DFT results

Crystal	Space group	Case	Functional	Remark	Result	lab value
DyV2Ga4	I4/mmm	(103) slab	DFT-r2SCAN	-	electron work function 3.69 eV	-
BaZrSi3O9	P-6c2	-	diffusion Monte Carlo on cohesion (with LDA's fixed nodes)	-	diffusion Monte Carlo cohesive energy 6.652 eV/atom	-
RhAs2	P2_1/c	-	DFT-HSE06	-	calculated E_g^dir 0.75 eV; calculated SOC-corrected band gap 0.69 eV	optical gap 1.15 eV (powder, 298 K, diffuse reflectance)
Sr3Pd4As4	Pmmm	-	r2SCAN+rVV10	-	G-modulus 39 GPa; modulus of elasticity 101 GPa	-
fresnoite-type K2V3O8	-	-	DFT-r2SCAN	-	density ρ 2.88 g/cm^3; cohesive energy (E_coh) 5.54 eV/atom	-
MnIr2Ga4	R-3m	-	DFT-r2SCAN	-	formation enthalpy -0.49 eV/atom	-
Ag2CdSnTe3S	Cm	-	DFT-HSE06	-	calculated E_g 0.61 eV	-
Mg4Rh3Au	I4/mmm	-	DFT-r2SCAN	-	average volume per atom 15.2 Å³/atom	-
ZrFe6Ga6	Immm	-	DFT-r2SCAN	-	magnetic moment per atom 1.07 μB per atom	-
ZnMn2O4	I41/amd	-	r2SCAN+U	-	bulk modulus B 157 GPa	bulk modulus 197 GPa (powder, high-pressure X-ray diffraction)
NdMg2FeO6	Pc	(10-1) slab	DFT-r2SCAN	may be polar	γ_surf 1.53 J/m2	-
monoclinic LaBiOS2	-	-	r2SCAN+rVV10	-	average volume per atom 22.9 Å³/atom	-